DFT results

compound & symmetry & system & theory & remark & result & observed \\
\hline
rhodium disulfide & P4$_{2}$/mnm & - & PBEsol & - & D(E) averaged from about 0.2 eV below to about 0.2 eV above E$_{F}$ 1.187 states/eV per atom & - \\
rock-salt calcium selenide & - & - & PBE & - & cell volume per atom 27 Å³/atom & - \\
L12 lanthanum tristannide & Pm$\bar{3}$m & - & PBEsol & - & VRH Poisson's ratio 0.280; longitudinal wave velocity of the polycrystalline aggregate 3.690 km s⁻¹; transverse acoustic velocity v$_{T}$ in polycrystalline form 2.038 km s⁻¹; θ$_{D}$^el 226.6 K & Debye temperature = 205 K (calorimetric, experimental value quoted from Bucher et al.) \\
ZrSiC$_{2}$ & R3m & - & PBEsol & doubtful: the cell is unstable against strain in DFT & C11 283.5 GPa; C12 93.79 GPa; C13 96.72 GPa; C33 362.4 GPa; C44 -18.51 GPa & - \\
calcium disilicide & I4$_{1}$/amd & - & r2SCAN & - & theoretical bandgap energy 0.0 eV & band gap = 0 eV (α-ThSi2 type, a metal, no gap) \\
hawleyite (cadmium sulfide) & - & under an applied pressure of 4 GPa & PBEsol & - & C44 22.52 GPa; VRH Poisson's ratio 0.415; longitudinal wave velocity of the polycrystalline aggregate 4.390 km s⁻¹; transverse acoustic velocity v$_{T}$ in polycrystalline form 1.671 km s⁻¹; θ$_{D}$^el 197.1 K & CdS (P63mc) at ambient pressure: longitudinal speed of sound = 4.25 km/s (single crystal, low temperature, resonant Brillouin scattering), transverse speed of sound = 1.8 km/s (300 K); CdS (hexagonal, P63mc) at ambient pressure: Poisson's ratio = 0.38 (polycrystal, 293 K); CdS (wurtzite, P63mc) at ambient pressure: Debye temperature = 219.32 K (from elastic constants) \\
rock-salt CsF & Fm-3m & - & PBE & - & VRH Poisson's ratio 0.303; longitudinal wave velocity of the polycrystalline aggregate 2.760 km s⁻¹; transverse acoustic velocity v$_{T}$ in polycrystalline form 1.468 km s⁻¹; θ$_{D}$^el 159.9 K & Poisson's ratio = 0.318 (Voigt-Reuss-Hill average of Haussühl's measured elastic constants), Debye temperature = 245 K \\
defect chalcopyrite zinc thiogallate & - & in the unit cell of CdGa$_{2}$S$_{4}$ & LDA & - & electron effective mass m* 0.20 m0 & - \\